First-principles data

With r2SCAN meta-GGA, we obtain for a free-standing 2D crystal of MgCl2 an electron affinity of 2.48 eV.

Calculations on the (11-20) surface of HfTaN2 (P-6m2) (9.0 Å film) with GGA-PBE yield a work function of 4.05 eV.

With DFT-LDA, we obtain for the (010) surface of ZrMoIr2Si2 (Pmc21) (14.5 Å film) (remark: doubtful: it includes the strain energy of another functional's geometry) a surface energy of 2.98 J/m².

Calculations on a free-standing 2D crystal of MoSeTe (P-3m1) (2L) with GGA-PBEsol yield a hole mass (harmonic mean over directions) of 0.700 m_e.

Calculations on C49 HfSi2 with GGA-PBEsol yield a lattice constant a of 3.652 Å, a lattice constant b of 14.36 Å and a lattice constant c of 3.637 Å. Experiment gives HfSi2 (Cmcm) a = 3.677, b = 14.55, c = 3.649 Å (X-ray diffraction, on the paper's own axes).

Calculations on MnP-type NiSi with AM05 yield a density of states within about 0.2 eV of the Fermi level of 0.263 states/eV per atom.

Calculations on rock-salt BaTe(110) surface (Fm-3m) (thickness t = 17.5 Å) with PET-MAD-S 1.6 (machine-learned potential) yield a surface energy of 0.59 J/m².

With HSE06@PBE, we obtain for phenacite-type Ge3N4(0001) surface (thickness t = 6.2 Å) an electron affinity of 4.65 eV.

With GGA-PBEsol, we obtain for TaNbP2(100) surface (Imm2) (thickness t = 10.0 Å) a work function of 4.69 eV.

With SevenNet-l3i5 (machine-learned potential), we obtain for monoclinic Bi2Pd(001) surface (thickness t = 16.8 Å) a surface energy of 0.27 J/m².

Calculations on Zr3TiRe8 (P3m1) with PET-OMat-S (machine-learned potential) yield a volume of 17.3 Å³ per atom.

With HSE06@PBE, we obtain for a free-standing 2D crystal of Ge2Sb2Se5 (P-3m1) (2L) an ionization energy of 5.10 eV.

With GGA-PBE, we obtain for a neutral Mo monovacancy in MoRu2Co (P4/mmm) (32-atom supercell) a mean outward shift of the defect site's first shell of neighbours of -0.020 Å and a largest shift of a host atom of 0.042 Å.

With WC, we obtain for the (100) surface of WTiO4 (I-4m2) (5.8 Å film) a density of states within about 0.2 eV of the Fermi level of 0.451 states/eV per atom.

Calculations on B27 TiSi(100) surface (thickness t = 6.5 Å) with GGA-PBEsol yield a surface energy of 2.57 J/m².

With r2SCAN+rVV10, we obtain for a free-standing 2D crystal of 2H-TaS2 (2L) a calculated band gap of 0.00 eV.

Calculations on W on the Ti site in ZrTiH2 (Pmmm) (site fraction 1/8) with r2SCAN meta-GGA yield a substitution energy of 1.56 eV.

With PBE+D3(BJ), we obtain for a free-standing 2D crystal of SnHgSe2 (Cm) (1L) a cleavage energy of 0.46 J/m².

With HSE06@PBE, we obtain for Ge2Si3(100) surface (C2/m) (d_slab = 11.4 Å, hydrogen termination) a calculated band gap of 1.72 eV.

With GGA-PBEsol, we obtain for YSc(11-20) surface (P-6m2) (thickness t = 6.9 Å) a density of states within about 0.2 eV of the Fermi level of 1.863 states/eV per atom.

Calculations on CoCu (P63/mmc) with MEAM (force field) yield a volume of 11.6 Å³ per atom.

Calculations on the (100) surface of WGeSi (I4mm) (4.9 Å film) with PET-OMAD-S (machine-learned potential) yield a surface energy of 2.31 J/m².

With r2SCAN meta-GGA, we obtain for a (110)-oriented slab of TaC (about 8 Å thick, with tungsten in place of the outermost tantalum) a mean distance to the nearest neighbour of 2.000 Å, a height between the outermost atoms of 6.927 Å and a distance from a replaced site to the nearest atom of the rest of the film of 1.944 Å.

Calculations on CaCd2As2 (P-3m1) with GGA-PBEsol yield a volume of 23.4 Å³ per atom. In experiments on it, the volume is 23.99 Å³/atom (diffraction).

With MACE-MPA-0 (machine-learned potential), we obtain for a neutral Ta-on-Hf antisite in HfTaNb2N4 (P3m1) (32-atom cell, from the pure elements) a formation energy of 1.53 eV.

With r2SCAN meta-GGA, we obtain for a neutral N monovacancy (site 1 of 3) in HfTi4N5 (R-3m) (40-atom cell, chemical potentials of the pure elements) (remark: doubtful) a formation energy of 3.23 eV.

With GGA-PBEsol, we obtain for K3NaIn2Al2 (P-4m2) a density of 3.245 g/cm³, a mean distance to the nearest neighbour of 3.246 Å, a lattice constant a of 5.341 Å, a lattice constant c of 7.602 Å, a mean distance from Na to its 8 nearest neighbours of 3.243 Å and a mean distance from K to its 8 nearest neighbours of 3.290 Å.

With MACE-MPA-0 (machine-learned potential), we obtain for Ti2AlAs (Imm2) (remark: without LO-TO splitting) a highest zone-center phonon of 255 cm⁻¹.

Calculations on the (11-20) surface of Co3Si2 (P-6m2) (3.8 Å film) with GGA-PBEsol yield a density of states within about 0.2 eV of the Fermi level of 1.042 states/eV per atom, a spin polarisation near the Fermi level of -30.20 % and a largest spin moment on one atom of 0.687 μB.

With DFT-LDA, we obtain for the (11-20) surface of MgHgTe2 (R3m) (6.9 Å film) an electron affinity of 4.09 eV.

Calculations on Si substituting for Sb (site 3 of 3) in Al6PAs2Sb3 (P3m1) (1 in 12) with MACE-MPA-0 (machine-learned potential) yield a substitution energy of 0.64 eV.

Calculations on chalcopyrite ZnGeAs2 with r2SCAN+D3(BJ) yield a calculated widest gap near the Fermi level of 0.318 eV and a calculated gap between filled and empty levels of 0.318 eV. In experiments on ZnGeAs2 (I-42d), the band gap is 1.15 eV (chalcopyrite, 300 K).